Calculated properties

When V2Co4PtGeSi4 in I4mm (at 2.5 GPa) is calculated with r²SCAN, the dilatation ΔV/V is -1.102 %.
When FePtCuNi2 in Cm (R3m order with 20% unlike pairs) is calculated with TASK, the mean density of states in a window of roughly ±0.4 eV centred on E_F is 0.883 states/eV per atom, the spin polarization near E_F is -68.65 % and the largest local magnetic moment (spin contribution) is 3.103 μB.
When rhombohedral AlGa6As6Sb in R3m, rhombohedral (biaxially strained by +1.5% in the (11-20) plane) is calculated with PET-OMat-S+D3(BJ) (machine-learned potential), the E_strained − E_unstrained is 4.474 meV atom⁻¹ and the average in-plane normal stress (+ tensile, − compressive) is 1.974 GPa.
We ran HSE on rhombohedral Al2Ti2HfN5 in R-3m, rhombohedral and found that its calculated band gap is 0.00 eV.
We ran GGA-PBEsol on orthorhombic CoTaSc2 in Imm2, orthorhombic and found that its K_0 is 104 GPa.
When triclinic C6H14Cl2N2O2Zn in P-1, triclinic (under 6 GPa) is calculated with RS-DDH, the calculated E_g^dir is 6.946 eV.
We ran OFR2 on cubic SnMn3 in Fm-3m, cubic (-4.5% strain along [001], no Poisson relaxation) (remark: not the ground state; doubtful) and found that its E_strained − E_unstrained is 15.08 meV atom⁻¹ and its uniaxial tensile stress (negative in compression) is -6.897 GPa.
We ran HSE on zircon-type ytterbium vanadate and found that its K_0 is 154 GPa. Measurements on it find a bulk modulus of 141 GPa (powder, high-pressure X-ray diffraction in methanol-ethanol).
When tetragonal VCs2Br4I2 in I4/mmm, tetragonal is calculated with SevenNet-l3i5 (machine-learned potential), the softest optical mode frequency at q = 0 (negative if unstable) is 24.87 cm-1.
We ran LDA on tetragonal Ni5Fe in P4/mmm, tetragonal and found that its mean density of states in a window of roughly ±0.2 eV centred on E_F is 1.371 states/eV per atom, its spin polarization near E_F is -66.60 % and its largest local magnetic moment (spin contribution) is 2.375 μB.
When triclinic C20H16 in P-1, triclinic is calculated with HISS, the calculated E_g^dir is 4.093 eV.
We ran rMS-RPBEl on trigonal Sn2CuPd2Au in P3m1, trigonal and found that its mean density of states in a window of roughly ±0.2 eV centred on E_F is 0.302 states/eV per atom.